Within MN12-SX, Sc2SiGeO7 [Cm] (-2.25% biaxial strain in the (001) plane) is found to have a theoretical minimum direct band gap of 6.849 eV.

GaSb₄P₂As₃ [No. 44] was studied in vdW-DF-cx (remark: doubtful: it includes the strain energy of another functional's geometry), where its formation energy per atom equals 0.26 eV atom⁻¹.

SnHgS2 [R3m] was studied in PET-MAD-S 1.6 (machine-learned potential), where its G_VRH equals 10.85 GPa, its Hill-averaged Young's modulus equals 29.39 GPa, its Poisson's ratio (Voigt–Reuss–Hill average) equals 0.355, its polycrystalline longitudinal sound velocity equals 2.840 km/s, its S-wave velocity of the polycrystalline material equals 1.347 km/s and its Debye temperature from elastic constants equals 151.1 K.

Within r2SCAN+D3(BJ), strontium stannate [No. 148] (remark: doubtful: it includes the strain energy of another functional's geometry) is found to have a formation energy per atom of -2.54 eV atom⁻¹.

Within MS0, LaZrN₂ [No. 166] (constrained to the YZrN₂ lattice) is found to have an average DOS within approximately ±0.2 eV of the Fermi level of 0.221 states/eV per atom and a mean magnitude of the group velocity on the Fermi surface of 8.499 10⁵ m/s.

Within PBEsol, Cu2AuAsSe4 [I-42m] is found to have an average DOS within approximately ±0.4 eV of the Fermi level of 0.379 states/eV per atom, a G_VRH of 19.72 GPa, a Hill-averaged Young's modulus of 54.11 GPa, an elastic stiffness constant C11 of 89.31 GPa, an elastic stiffness constant C12 of 65.94 GPa and an elastic stiffness constant C13 of 61.07 GPa.

Within HSE06, CaInCrF₆ [No. 149] is found to have an average electron effective mass of 1.61 m_0.

Y₂BiO₂ [No. 139] (uniaxial [100] strain of +3%) was studied in PBEsol (remark: doubtful), where its energy difference ΔE with respect to the unstrained lattice equals 4.061 meV per atom.

Within LDA, SrPb₃S₄ [No. 166] (uniaxial [11̄00] strain of +1%) is found to have an energy difference ΔE with respect to the unstrained lattice of 0.482 meV per atom and an axial stress under uniaxial loading (tensile positive) of 0.660 GPa.

Hf₃CN₂ [No. 139] was studied in rSCAN, where its average DOS within approximately ±0.2 eV of the Fermi level equals 0.218 states/eV per atom.

Ti₂CuAl₃ [No. 6] was studied in PBEsol (remark: doubtful: it relaxed to a cell whose proportions differ from the given one's by over 8%), where its average DOS within approximately ±0.2 eV of the Fermi level equals 0.542 states/eV per atom, its G_VRH equals 63.23 GPa, its Hill-averaged Young's modulus equals 160.8 GPa, its free-carrier plasma energy averaged over all directions equals 3.420 eV, its directionally averaged resistivity–mean free path product equals 16.45 10⁻¹⁶ Ω m² and its Poisson's ratio (Voigt–Reuss–Hill average) equals 0.271.

CdTl₄Sb₄Te [No. 160] was studied in r2SCAN, where its mean atomic volume equals 37.2 Å^3/atom.

Within PET-MAD-S 1.6 (machine-learned potential), Sr₂Ag₂SiGe [No. 99] is found to have a G_VRH of 26.26 GPa, a Hill-averaged Young's modulus of 66.68 GPa, an elastic stiffness constant C11 of 80.87 GPa, an elastic stiffness constant C12 of 23.37 GPa, an elastic stiffness constant C13 of 39.62 GPa and an elastic stiffness constant C33 of 67.64 GPa.

LaAg₂InO₄ [No. 164] was studied in r2SCAN+D3(BJ)-ATM, where its formation energy per atom equals -1.70 eV atom⁻¹.

Within PET-MAD-S 1.6 (machine-learned potential), ringwoodite (magnesium orthosilicate) (uniaxial [111] strain of +3%) is found to have a mean atomic volume of 9.5 Å^3/atom. When unstrained Mg2SiO4 (Fd-3m) is measured, the volume is 9.36 Å³/atom (diffraction).

Within LDA, CdZn2STe2 [I-4m2] is found to have a mean atomic volume of 26.0 Å^3/atom.